DFT results

Compound	Symmetry	System	Functional	Remark	Result	experimental value
MnFe3PtNi3	Imm2	+1% biaxial strain in the (001) plane, other dimensions held	PBEsol	-	density of states within about 0.2 eV of the Fermi level 1.003 states/eV per atom; spin polarisation near the Fermi level -3.98 %; largest spin moment on one atom 2.791 μB; energy relative to the unstrained cell 2.793 meV/atom; mean in-plane stress, positive in tension 3.618 GPa	-
TiSe (titanium monoselenide)	Pnma	(001)-plane biaxial strain: -2.4%	PBEsol	-	density of states within about 0.2 eV of the Fermi level 0.525 states/eV per atom; energy relative to the unstrained cell 11.55 meV/atom; mean in-plane stress, positive in tension -4.502 GPa	-
TiNb3C4	Pmm2	on the lattice of TiNb3B4	LDA	-	density of states within about 0.2 eV of the Fermi level 0.490 states/eV per atom	-
ZrRuMnAl	F-43m	under uniaxial strain of -0.8% in the [001] direction	PBEsol	-	density of states within about 0.2 eV of the Fermi level 1.093 states/eV per atom; mean Fermi velocity 1.675 10⁵ m/s; spin polarisation near the Fermi level -90.43 %; largest spin moment on one atom 1.952 μB; magnetocrystalline anisotropy (positive for an easy axis) -0.020 meV/atom; magnetocrystalline anisotropy per volume (positive for an easy axis) -0.217 MJ/m³	-
LiScRhPt	F-43m	same cell size and shape as MgScRhPt	HSE06	-	density of states within about 0.2 eV of the Fermi level 0.251 states/eV per atom; mean Fermi velocity 9.636 10⁵ m/s; shear modulus (Hill average) 38.64 GPa; Young's modulus (Hill average) 102.0 GPa; elastic constant C11 133.2 GPa; elastic constant C12 75.63 GPa	-
α-Ti	P63/mmc	+4.5% shear strain between [0001] and [11-20]	LDA	doubtful: the average over energy may be far from the value at the Fermi level itself, and can even change the other way	density of states within about 0.2 eV of the Fermi level 1.229 states/eV per atom	-
SrCuS2	Cmcm	-	HSE06	-	density of states within about 0.2 eV of the Fermi level 0.103 states/eV per atom	-
TaNbRu3Co3	P-4m2	-	PBEsol	-	density of states within about 0.2 eV of the Fermi level 1.104 states/eV per atom	-
U4Ir4TlIn	P4/m	(001)-plane biaxial strain: +2.25%	r2SCAN	-	density of states within about 0.2 eV of the Fermi level 1.172 states/eV per atom; spin polarisation near the Fermi level 43.67 %; largest spin moment on one atom 1.852 μB	-
Sc2CoAl	P4/mmm	same cell size and shape as Sc2CoIn	LDA	-	density of states within about 0.2 eV of the Fermi level 0.749 states/eV per atom; mean Fermi velocity 3.399 10⁵ m/s; largest spin moment on one atom 0.000 μB	-
TiSe2 (titanium diselenide)	R-3m	at a pressure of 2 GPa	LDA	-	density of states within about 0.2 eV of the Fermi level 0.330 states/eV per atom; mean Fermi velocity 3.894 10⁵ m/s	-
Ag3Cu3Ga2	Pmmm	-	PBEsol	-	density of states within about 0.2 eV of the Fermi level 0.300 states/eV per atom	-
Fe3Sn	P63/mmc	-	PBEsol	-	density of states within about 0.2 eV of the Fermi level 0.659 states/eV per atom; spin polarisation near the Fermi level -8.64 %; largest spin moment on one atom 2.200 μB; magnetocrystalline anisotropy (positive for an easy axis) -0.077 meV/atom; magnetocrystalline anisotropy per volume (positive for an easy axis) -0.936 MJ/m³; orbital moment of the most magnetic element 0.058 μB	ordered moment = 2.2 μB (for Fe, saturation magnetisation), magnetic anisotropy constant = -1.23 MJ/m³ (at 2 K, by magnetometry, on a single crystal)
V2Rh	I4/mmm	-	PBEsol	-	density of states within about 0.2 eV of the Fermi level 1.492 states/eV per atom; mean Fermi velocity 2.707 10⁵ m/s	-
ZnPbSn4N2	P-6m2	-	HSE06	-	density of states within about 0.2 eV of the Fermi level 0.265 states/eV per atom	-
Y2CrMoCSi2	Cm	-	LDA	-	density of states within about 0.2 eV of the Fermi level 0.369 states/eV per atom	-